DFT results

compound; symmetry; system; functional; remark; result; observed
ScZnRhO4; Imma; -; AM05; -; formation energy -1.97 eV per atom; -
Zn₂GeO₄; #121; cell parameters taken from Zn₂SiO₄; PBEsol; without LO-TO splitting; highest zone-center phonon frequency 748 cm⁻¹; unstrained Zn2GeO4 (R-3): highest zone-centre phonon = 802 cm⁻¹ (micro-Raman)
LaZnSn₂; #129; -; r2SCAN; -; "elastic constant C33 69.56 GPa; elastic constant C44 35.37 GPa; Poisson's ratio (Hill average) 0.258; longitudinal speed of sound in a polycrystal 3.836 km/s; transverse speed of sound in a polycrystal 2.191 km/s; elastic Debye temperature 244.7 K"; -
Sr₂PdPtAs₂; #7; -; PBEsol; -; volume 22.7 Å³ per atom; -
SrCaNI; #166; -; SCAN+rVV10; -; formation energy -1.46 eV per atom; -
Na₂Li₂Cl₃Br; #123; -; r2SCAN; -; volume 20.7 Å³ per atom; -
Y2CuGa; Fm-3m; -; r2SCAN; -; bulk modulus 74 GPa; -
K₂Na₄BiAs; #25; -; HSE06; -; formation energy -0.43 eV per atom; -
Cu₂MoBr₆; #148; biaxially strained by -2.4% in the (0001) plane; HSE06+D3(BJ); -; volume 23.6 Å³ per atom; -
Th₃P₄; #166; -; PBEsol; -; formation energy -1.17 eV per atom; Th3P4 (I-43d): formation enthalpy = -1140.2 kJ/mol (298 K)
GaScAl₃N₅; #1; -; HSE06; -; mean distance from Sc to its 4 nearest neighbours 2.074 Å; -
MoNbAl₆; #12; -; AM05; -; volume 15.2 Å³ per atom; -
Ba₃Ti₂Se₆; #139; -; MS-B86bl; doubtful: it includes the strain energy of another functional's geometry; formation energy -1.59 eV per atom; -
NaCuSe; #194; -; PBEsol; doubtful: the gap is so narrow that the bands may be crossed or inverted; calculated band gap 0.02 eV; -
Pt₄Mg₃In₅; #215; -; r2SCAN; -; "density 9.293 g/cm³; mean distance to the nearest neighbour 2.746 Å; lattice constant a 6.342 Å; mean distance from In to its 4 nearest neighbours 2.746 Å; mean distance from Mg to its 4 nearest neighbours 2.746 Å"; -
RbCd2BO3Cl2; R32; -; G0W0+BSE; -; "binding energy of the lowest direct exciton 1.161 eV; energy of the lowest bright exciton 4.457 eV; refractive index at 589 nm with excitons 1.648"; -
Al₆P₅As; #21; pressurized to 2 GPa; r2SCAN; -; calculated band gap 1.76 eV; -
AgAl₅; #47; -; AM05; -; density of states within about 0.2 eV of the Fermi level 0.377 states/eV per atom; -
TaNb5As2P4; P1; -; PBEsol; -; formation energy -0.96 eV per atom; -
Pb₄SSe₂Te; #123; biaxially strained by +1% in the (001) plane; AM05; doubtful: the gap is so narrow that the bands may be crossed or inverted; calculated band gap 0.14 eV; -
In2Al2PSb3; Pmm2; -; HSE06; doubtful: it includes the strain energy of another functional's geometry; formation energy -0.27 eV per atom; -
Mo₂RuRh₃Si₂; #107; ε_[110] = -0.8%, uniaxial; r2SCAN; -; mean transverse strain 0.187 %; -
SrGdO₄; #8; cell parameters taken from SrLaO₄; LDA+U; -; "spin polarisation near the Fermi level 95.89 %; largest spin moment on one atom 6.859 μB"; -
Sr₂HfZrO₆; #8; -; r²SCAN+D3(BJ)-ATM; -; static dielectric constant 12.5; -
Mg₂La₂Cu₂Si₃Ge; #5; cell parameters taken from Mg₂La₂Ag₂Si₃Ge; r2SCAN; without LO-TO splitting; highest zone-center phonon frequency 346 cm⁻¹; -
TiSiC₂; #160; pressurized to 3 GPa; r2SCAN; -; change in volume -1.516 %; -
La₂Mn₂O₃S₂; #139; -; r2SCAN; not the ground state; lowest optical phonon at the zone centre (negative if imaginary) 46.52 cm⁻¹; -
Sc₂Co₅NiB₄; #65; -; MACE-MPA-0 (machine-learned potential); -; formation energy -0.55 eV per atom; -
AgAuSn₄; #123; -; rVV10; -; volume 27.1 Å³ per atom; -
InGa7Sb8; F-43m; -; PET-OMat-S (machine-learned potential); -; "shear modulus (Hill average) 26.51 GPa; Young's modulus (Hill average) 65.09 GPa; elastic constant C11 64.42 GPa; elastic constant C12 27.50 GPa; elastic constant C44 33.79 GPa; highest zone-centre vibration of the computed cell 205.3 cm⁻¹"; -
chalcopyrite MgSiP₂; #122; -; MN15; -; calculated band gap 3.18 eV; band gap = 2.03 eV (chalcopyrite, 298 K, pseudodirect, E perpendicular to c, photoconductivity)
Sc₄As₃Se; #221; -; r2SCAN; -; "Poisson's ratio (Hill average) 0.225; longitudinal speed of sound in a polycrystal 5.998 km/s; transverse speed of sound in a polycrystal 3.574 km/s; elastic Debye temperature 430.4 K"; -